First-principles data

- Hg2Zn2TeSSe2 in P3m1, superlattice period 3 + 3: DFT-PBEsol volume 26.0 Å³ per atom
- WAlN2 in P3m1: DFT (LDA) volume 10.9 Å³ per atom
- InGaAl2P4 in Pm, superlattice period 2 + 2: DFT (LDA) volume 21.1 Å³ per atom
- Cs2SnGeBr6 in P4/mmm, 1 + 1 superlattice: DFT (r2SCAN) volume 36.8 Å³ per atom
- BaSrMnWO6 in F-43m, superlattice period 1 + 1: PET-OMat-S+D3(BJ) (machine-learned potential) volume 13.8 Å³ per atom
- behierite (BTaO4): SevenNet-0 (machine-learned potential) volume 9.1 Å³ per atom; vs expt.: volume 8.82 Å³/atom (diffraction)
- SbAsFeGaO6 in R3, superlattice period 2 + 2: DFT-PBE (remark: not the ground state) volume 13.6 Å³ per atom
- MgSn2I6 in P-31m: PET-OMat-S+D3(BJ) (machine-learned potential) volume 38.1 Å³ per atom
- NaAuO in Cmme: DFT-PBEsol volume 18.5 Å³ per atom
- RhPt in P4/mmm, superlattice period 1 + 1: TPSS volume 14.5 Å³ per atom
- In4P2SbAs in P-4m2, superlattice period 1 + 1: DFT-PBEsol volume 28.3 Å³ per atom
- Sn4SSeTe2 in Pm: r2SCAN+rVV10 volume 29.3 Å³ per atom
- cubic SrTiO3: PET-OMAD-S (machine-learned potential) volume 11.8 Å³ per atom; vs expt.: volume 11.91 Å³/atom (diffraction)
- ordered ZnSe0.5S0.5 in P3m1, superlattice period 2 + 2: PET-OMAD-S (machine-learned potential) volume 20.8 Å³ per atom
- LiMg in P-6m2, 3 + 3 superlattice: DFT-PBE volume 21.5 Å³ per atom
- CsK3Cd2Hg2Sb4 in Pm, superlattice period 1 + 1: PET-MAD-S 1.6+D3(BJ) (machine-learned potential) volume 34.8 Å³ per atom